Computed values

[r2SCAN+rVV10] gallium monoxide (GaO) (space group No. 61): formation energy per atom = -1.8 eV per atom
[r2SCAN+rVV10] H3OBF4 (space group No. 146): formation energy per atom = -2.1 eV per atom
[r2SCAN] Zn2Li9P2F7 (space group No. 44): formation energy per atom = -2.4 eV per atom
[r2SCAN] Y2CaS3 (space group No. 164): formation energy per atom = -2.3 eV per atom
[r2SCAN+rVV10] ZrOSe (space group No. 129): formation energy per atom = -2.7 eV per atom
[PBE] Al2InLu (space group No. 123): formation energy per atom = -0.3 eV per atom
[HSE06] lanthanum trihydride (LaH3) (space group No. 225): formation energy per atom = -0.7 eV per atom
[r2SCAN] Al2CuPd (space group No. 225): formation energy per atom = -0.6 eV per atom
[PBE] TiTaOs2 (space group Fm-3m): formation energy per atom = -0.5 eV per atom
[PBEsol] CaYCdIn (space group F-43m): formation energy per atom = -0.5 eV per atom
[r2SCAN+rVV10] Pb3BaSe4 (space group No. 139): formation energy per atom = -1.1 eV per atom
[r2SCAN+rVV10] InBiTe (space group No. 166): formation energy per atom = -0.3 eV per atom
[r2SCAN] Na5Ir2(HF2)F10 (space group C2), no spin: formation energy per atom = -2.3 eV per atom
[r2SCAN+rVV10] yttrium bromide (YBr3) (space group No. 193): formation energy per atom = -2.1 eV per atom [experimental value: YBr3 (R-3): formation enthalpy -845.6 kJ/mol, or -2.191 eV/atom (298 K, solution calorimetry in 4 N HX)]
[r2SCAN+rVV10] Ge2Sb2Te (space group R-3m): formation energy per atom = 0.1 eV per atom
[r2SCAN+rVV10] In2ScSe2 (space group No. 166): formation energy per atom = -1.0 eV per atom
[PBEsol] CaSbTe2 (space group No. 123): formation energy per atom = -0.8 eV per atom
[r2SCAN] Os3DyB2 (space group No. 191): formation energy per atom = -0.4 eV per atom
[r2SCAN+rVV10] TlInS2-II (space group R-3m): formation energy per atom = -0.7 eV per atom
[r2SCAN+D4] Ga2GeSe4 (space group R-3m): formation energy per atom = -0.5 eV per atom
[r2SCAN+rVV10] lithium zinc iodide (Li2ZnI4) (space group No. 31): formation energy per atom = -1.1 eV per atom
[HSE06] magnesium tin nitride (MgSnN2) (space group No. 122): formation energy per atom = -0.3 eV per atom
[r2SCAN] Cd2Ba2P (space group No. 166): formation energy per atom = -0.7 eV per atom
[r2SCAN+U] FeCoAc2O6 (space group No. 12): formation energy per atom = -2.7 eV per atom